VO2(M2) [C2/m] by GW (G0W0@HSE06) => theoretical electronic band gap 1.75 eV; vs measured: band gap = 0.6 eV (give or take 0.1, in a phase that strain holds, at an unstated temperature, by infrared spectroscopy and ellipsometry, on a twinned crystal)
Y3SiTe2 [C2/c] by r2SCAN+rVV10 => interband contribution to ε2 at 3 eV 8.5, interband contribution to ε2 at 5 eV 8.9